Calculated properties

We ran DFT (r2SCAN) on hexagonal Fe3Sb (space group No. 194) and found that its net moment is 2.0 μB/atom.
When the monoclinic BaO5Ti2 (001) surface (space group No. 5) is calculated with DFT (r2SCAN), the surface energy is 0.8 J/m2.
We ran DFT (r2SCAN) on tetragonal BaHKO (space group No. 129) and found that its density is 3.73 g/cm³, its energy above competing phases is 19 meV/atom and its cohesive energy is 3.52 eV/atom.
We ran DFT (r2SCAN) on interstitial H in Mg6Zr21C26 (space group Fm-3m) and found that its binding energy of one added H atom is 0.44 eV, its volume that one added H atom takes up is 2.6 Å³ and its change of the cell's net moment with one H atom added is 0.00 μB.
We ran DFT (r2SCAN) on cubic MoO6Tc (space group No. 225) and found that its net moment is 0.0 μB/atom.
We ran hybrid DFT (HSE06) on cubic BeO4Rh2 (space group No. 227) and found that its theoretical band gap is 3.1 eV.
We ran r²SCAN, with the LDA for the positron on orthorhombic AgCuF3 (space group No. 62) and found that its positron lifetime in the perfect crystal is 145 ps.
We ran DFT (r2SCAN) on orthorhombic BaIn4O7 (space group No. 63) and found that its net moment is 0.0 μB/atom.
We ran DFT (r2SCAN) on monoclinic Cl8FGdLa23O31 (space group No. 8) and found that its density is 5.39 g/cm³, its energy above competing phases is 49 meV/atom and its cohesive energy is 6.60 eV/atom.
We ran DFT (r2SCAN) on the cubic ordered RhGa0.5Al0.5 (211) surface (space group No. 225) and found that its work function is 4.5 eV.
We ran band alignment (HSE06, as a correction to r²SCAN) on the triclinic B2LaO6Sc (112) surface (space group No. 2) (against: SiC) (remark: about 1.1 eV more on a face of like energy) and found that its barrier for holes from cubic SiC by HSE06 is 1.20 eV.
We ran r²SCAN+U on cubic In2Ni2O7 (space group No. 227) and found that its shear modulus is 122 GPa and its Young's modulus is 310 GPa.
When the alpha-Fe2O3 (01-12) surface (space group No. 167) is calculated with r²SCAN+U, the ionization energy is 6.1 eV. Measurements on Fe2O3 (hematite (alpha, corundum type), R-3c) find an ionisation energy of 6.6 eV (film, photoelectron spectroscopy).
When orthorhombic GaPtRh (space group No. 62) is calculated with DFT (r2SCAN), the net moment is 0.0 μB/atom.
When the monoclinic Cu2O2Sr (110) surface (space group No. 12) is calculated with DFT (r2SCAN), the surface energy is 0.7 J/m2.
We ran DFT (LDA) on the rhombohedral F2N8Y6Zr3 (0001) surface (space group No. 166) and found that its work function is 3.2 eV.